Computed values

[r2SCAN+U+rVV10] triclinic CrO5Ti2 in P-1: volume = 10.5 Å³ per atom; vs lab value: CrO5Ti2 (C2/c): volume = 10.37 Å³/atom (diffraction)